First-principles data

PBEsol gives rutile SnO2 in P4_2/mnm (at 10 GPa) (remark: without LO-TO splitting) a highest optical phonon frequency at Γ of 793 cm-1. Experimentally, SnO2 (P42/mnm) at ambient pressure has a highest zone-centre phonon of 781 cm⁻¹ (Raman).

r2SCAN+D3(BJ)-ATM gives PdCs2Se2 in Immm (remark: without LO-TO splitting) a highest optical phonon frequency at Γ of 229 cm-1.

SOGGA predicts that Mg2Ca6O in Fm-3m (remark: without LO-TO splitting) has a highest optical phonon frequency at Γ of 254 cm-1.

PBEsol predicts that PbMnF6 in R-3 (remark: without LO-TO splitting) has a highest optical phonon frequency at Γ of 587 cm-1.

rigid-ion Morse (force field) predicts that NiZn5O6 in C2/m (+4.5% shear strain between [100] and [010]) (remark: without LO-TO splitting) has a highest optical phonon frequency at Γ of 726 cm-1.

LDA gives BaCaAs2 in P-6m2 (+2% uniaxial strain along [1-100]) (remark: without LO-TO splitting) a highest optical phonon frequency at Γ of 228 cm-1.

SevenNet-0 (machine-learned potential) predicts that Zn5Pd in P-62m (remark: doubtful: it relaxed to a cell whose proportions differ from the given one's by over 8%; without LO-TO splitting) has a highest optical phonon frequency at Γ of 167 cm-1.

PBEsol predicts that HfCaGeO5 in C2/c (+2% biaxial strain in the (001) plane) (remark: without LO-TO splitting) has a highest optical phonon frequency at Γ of 839 cm-1.

LDA predicts that AlInAsBi in Pmm2 (remark: without LO-TO splitting) has a highest optical phonon frequency at Γ of 312 cm-1.

PET-MAD-S 1.6 (machine-learned potential) predicts that B27 TiSi (+1.6% biaxial strain in the (100) plane) (remark: without LO-TO splitting) has a highest optical phonon frequency at Γ of 429 cm-1.

MACE-MPA-0 (machine-learned potential) gives ZrNi6Al in P4/mmm (at 16 GPa) (remark: without LO-TO splitting) a highest optical phonon frequency at Γ of 353 cm-1.

PBEsol predicts that PbCdS2 in R3m (remark: without LO-TO splitting) has a highest optical phonon frequency at Γ of 287 cm-1.

HSEsol+SOC predicts that AuKCsAs in Ama2 (on the lattice of RbKAuAs) (remark: without LO-TO splitting) has a highest optical phonon frequency at Γ of 228 cm-1.

r2SCAN gives Ge5SSe3Te in R3m (remark: without LO-TO splitting) a highest optical phonon frequency at Γ of 254 cm-1.

r2SCAN gives Ru2YP2 in I4/mmm (remark: without LO-TO splitting) a highest optical phonon frequency at Γ of 415 cm-1.

r2SCAN predicts that rhombohedral TiBaO3 in R3m (remark: without LO-TO splitting) has a highest optical phonon frequency at Γ of 524 cm-1. As measured, it has a highest zone-centre phonon of 522 cm⁻¹ (single crystal, Raman scattering).

PBEsol gives AlNb2C in R-3m (-1.5% biaxial strain in the (0001) plane) (remark: without LO-TO splitting) a highest optical phonon frequency at Γ of 681 cm-1.

r2SCAN predicts that Ga2Al2AsSb3 in P3m1 (-2% biaxial strain in the (11-20) plane) (remark: without LO-TO splitting) has a highest optical phonon frequency at Γ of 347 cm-1.

PBEsol gives Zr4MgSiC2 in P-6m2 (remark: without LO-TO splitting) a highest optical phonon frequency at Γ of 571 cm-1.

PBEsol predicts that CuIrSc2 in Fm-3m (remark: without LO-TO splitting) has a highest optical phonon frequency at Γ of 268 cm-1.

PET-MAD-S 1.6 (machine-learned potential) gives SnHfGe2O8 in Cmm2 (remark: without LO-TO splitting) a highest optical phonon frequency at Γ of 827 cm-1.

PET-MAD-S 1.6 (machine-learned potential) predicts that VAlBa2O6 in Fm-3m (remark: without LO-TO splitting) has a highest optical phonon frequency at Γ of 702 cm-1.

HSE06 predicts that ZrBaF6 in Cmme (-1.5% biaxial strain in the (001) plane) (remark: without LO-TO splitting) has a highest optical phonon frequency at Γ of 560 cm-1.

HSE06+D3 predicts that Al2Te2BrI in Cm (remark: without LO-TO splitting) has a highest optical phonon frequency at Γ of 445 cm-1.

HSE06 gives Ti2Ge in P63/mmc (remark: without LO-TO splitting) a highest optical phonon frequency at Γ of 324 cm-1.

PBEsol gives Bi2O2Se in I4/mmm (+1.5% shear strain between [001] and [110]) (remark: without LO-TO splitting) a highest optical phonon frequency at Γ of 432 cm-1.

PET-OMat-S (machine-learned potential) gives ZnAu3Ag2 in P4/mmm (remark: without LO-TO splitting) a highest optical phonon frequency at Γ of 162 cm-1.

HSE06 gives stannite InZn2CuS4 in I-42m (+0.8% uniaxial strain along [110]) (remark: without LO-TO splitting) a highest optical phonon frequency at Γ of 334 cm-1.

r2SCAN gives Na2Li2SeTe in P4mm (remark: without LO-TO splitting) a highest optical phonon frequency at Γ of 373 cm-1.

PET-OMat-S (machine-learned potential) gives ZnCo2Ge2 in P-3m1 (remark: without LO-TO splitting) a highest optical phonon frequency at Γ of 287 cm-1.

r2SCAN gives A15 RhNb3 (-1% uniaxial strain along [110]) (remark: without LO-TO splitting) a highest optical phonon frequency at Γ of 301 cm-1.

PBEsol gives InB4N5 in Imm2 (remark: without LO-TO splitting) a highest optical phonon frequency at Γ of 1114 cm-1.